Simulation summary

Task: estimate the r2SCAN result for Nb₇Sc in P4/mmm (spin-unpolarized).
Answer: mean atomic volume 19 Å3/atom

Q: What does an optimally tuned hybrid (PBE-based, with a spin-orbit correction) give for wurtz-stannite CdLi₂SiS₄?
A: The calculated band gap indirectness (E_dir − E_g) from the optimally tuned hybrid is 0.03 eV.

Q: What does PBEsol give for RbAc2CuSeS3 in Cmcm (element: Cu)?
A: The minimum PBEsol frequency across phonons at cell-doubling wavevectors and optical phonons at the Brillouin-zone center is 19 cm-1.

Q: What does r²SCAN+rVV10 give for BeF₂ in P6/m?
A: The total magnetic moment per atom is 0.0 μ_B/atom.

Q: What does r²SCAN+rVV10 give for HfS₂I₂ in C2/m?
A: The ΔE_f is -1.0 eV/atom.

Q: What does r²SCAN+rVV10 with independent particles and r²SCAN+rVV10's gap, where absorption reaches 1 per μm give for SrP in P6̄2m (remark: by direct transitions alone, 0.72 eV above the indirect gap)?
A: The photon energy at which the absorption coefficient reaches 1 μm⁻¹ is 1.45 eV.

Task: estimate the the learned potential PET-MAD, at its own relaxed structure and not DFT's result for Be₃PtOs in I4mm.
Answer: volume V after geometry optimisation with a machine-learned force field 10.54 Å3/atom, E_f (MLIP energies, MLIP-relaxed geometries) -0.382 eV/atom and MLIP energy above competing phases (MLIP-relaxed structures) 93 meV per atom

Q: What does r2SCAN give for Li₂NaBr₃ in Cc?
A: The ΔE_f is -1.7 eV/atom.

Task: estimate the PBEsol result for AcRu2Ge2 in I4/mmm.
Answer: room-temperature resistivity 16 uOhm cm

Task: estimate the r2SCAN result for ZrScH₃ in R3̄m.
Answer: total magnetic moment per atom 0.0 μ_B/atom

Task: estimate the r2SCAN result for rhombohedral YOF.
Answer: electronic part of the relative permittivity at the r²SCAN level 3.24

Q: What does r2SCAN give for ZrAsTe in P4/nmm?
A: The electrical resistivity of a square nanowire 8 nm wide at 300 K (r2SCAN) is 30.6 uOhm cm.

Task: estimate the HSE06 result for WTiK₄P₄ in I222.
Answer: calculated direct band gap 0.98 eV

Q: What does r²SCAN, for the best-conducting or the mean polarisation give for Cu₂HfP₂ in P3̄m1?
A: The lowest plasmon excitation energy (polarization-averaged or polarized along the best-conducting direction) is 7.97 eV.

Q: What does LDA give for MgCuSn in F-43m (compare: mixture)?
A: The LDA-calculated energy gap is 0.00 eV.

Task: estimate the r2SCAN result for InBN₂ in R3̄m.
Answer: electron effective mass m* 0.36 m₀

Q: What does r²SCAN with independent particles and HSE06's gap, at long wavelengths give for NbTiSbO₆ in P2₁/c?
A: The long-wavelength birefringence in the independent-particle approximation is 0.173 and the independent-particle refractive index in the long-wavelength limit is 2.48.

Task: estimate the r2SCAN result for Ni₄Ge₃P₉ in P1 (spin-unpolarized).
Answer: mean atomic volume 15 Å3/atom

Q: What does r2SCAN give for LiSi₆As₃ in C2/m?
A: The ΔE_f is -0.1 eV/atom.

Task: estimate the PBEsol, harmonic result for BePtSi₃ in P3m1.
Answer: minimum PBEsol ω_opt at Γ (< 0 if imaginary) 49 cm-1, PBEsol maximum zone-center phonon frequency without the nonanalytic term 532 cm-1, minimum phonon wavenumber over wave vectors that double the unit cell (DFT-PBEsol, negative when imaginary) 7 cm-1, GGA-PBEsol frequency of the leading phonon instability (negative, 0 if absent) 0 cm-1, highest phonon frequency calculated with PBEsol 544 cm-1 and mean vibrational frequency calculated with the PBEsol functional 279 cm-1

Task: estimate the at 0 K, r²SCAN+rVV10 result for low-temperature GeS₂ in Fdd2.
Answer: maximum clamped Pockels coefficient r^S 4.27 pm/V, constant-strain EO figure of merit n³r in the most favorable direction 43.1 pm/V and max. n³r^S/ε (ε parallel to the field) 6.78 pm/V

Task: estimate the HSE06 result for BiAlTeO6 in P6322.
Answer: calculated direct band gap 4.34 eV, bandgap calculated with spin–orbit coupling (SOC) 3.50 eV, density ρ 6.81 g/cm³ and E_hull (compound itself excluded from the hull) 15 meV per atom

Q: What does r2SCAN give for LaPd5Al2 in I4/mmm?
A: The ΔE_f is -0.9 eV/atom.

When Ca2MgWO6 (P21/c) is measured, the static permittivity is 18.37 (polycrystal, microwave dielectric measurement).
Task: estimate the r2SCAN result for Ca2MgWO6 in P21/c.
Answer: static k value 19

Q: What does DD-RSH-CAM with spin-orbit coupling give for SnInLiTe₄ in I4̄?
A: The calculated E_g is 1.5 eV.

Task: estimate the r2SCAN result for Sc₂C₃N₆ in P6₃/mcm.
Answer: static k value 11

Q: What does HSE06 give for BaSb2Se4 in P21/c?
A: The calculated E_g is 1.6 eV.

Q: What does r²SCAN, for the best-conducting or the mean polarisation give for Mg4Cd2In2Te in P-3m1?
A: The lowest plasmon excitation energy (polarization-averaged or polarized along the best-conducting direction) is 11.41 eV.

Q: What does PBEsol give for SnInRh in F4̄3m?
A: The Allen–Dynes logarithmic average frequency is 10.7 meV, the clean-limit London penetration depth is 34 nm, the intrinsic coherence length ξ_0 is 798 nm, the relative width of the superconducting gap distribution on the Fermi surface is 65 % and the product λ⟨ω²⟩ of EPC constant and mean square phonon frequency is 90 meV².

Q: What does HSE06 give for BiSrO₂Br in Cmcm?
A: The ΔE_f is -2.0 eV/atom.

Task: estimate the r2SCAN result for GaPtO₂ in R3̄m.
Answer: density ρ 11.00 g/cm³, E_hull (compound itself excluded from the hull) 32 meV per atom, energy of cohesion 4.95 eV/atom and electronic density of states at the Fermi level N(E_F) 0.12 per eV per atom

Q: What does r²SCAN+rVV10 give for vacancy-ordered double perovskite HfRb₂Cl₆?
A: The ω_max(Γ) without LO-TO splitting is 341 cm-1, the position of the strongest Raman peak between 120 and 400 cm⁻¹ is 171 cm-1, the absolute Raman efficiency of the dominant line in the 120–400 cm⁻¹ window is 229.1 10⁻⁹ per cm and steradian, the Raman efficiency summed over all non-longitudinal modes between 120 and 400 cm⁻¹ is 349.2 10⁻⁹ per cm and steradian and the contribution of the strongest Raman mode between 120 and 400 cm⁻¹ to the total peak area above 50 cm⁻¹ (without longitudinal optical modes) is 62 %.